Simulation summary

Q: What does DFT (PBE) give for LiMg2Si (Fm-3m, #225)?
A: The volume is 18 A^3/atom.

Task: estimate the r2SCAN+rVV10 result for CsMnFeS3 (C2221).
Answer: volume 25 A^3/atom

Q: What does LAK give for Be2Si (Fm-3m, #225)?
A: The volume is 12 A^3/atom.

Task: estimate the r2SCAN meta-GGA result for K2CoH5 (Fmm2, #42).
Answer: volume 16 A^3/atom

Experimentally, LiOH (P4/nmm) has a volume of 9.08 Å³/atom (diffraction).
Task: estimate the r2SCAN+rVV10 result for lithium hydroxide (LiOH) (P1, #1).
Answer: volume 8 A^3/atom

Task: estimate the HSE06 hybrid DFT result for Ca2ScAsO6 (R-3, #148).
Answer: volume 11 A^3/atom

Task: estimate the r2SCAN+rVV10 result for NdMnB2O8 (P-1, #2).
Answer: volume 13 A^3/atom

In experiments on CaAl2 (Fd-3m), the volume is 21.49 Å³/atom (diffraction).
Q: What does r2SCAN meta-GGA give for CaAl2 (P6/mmm, #191)?
A: The volume is 23 A^3/atom.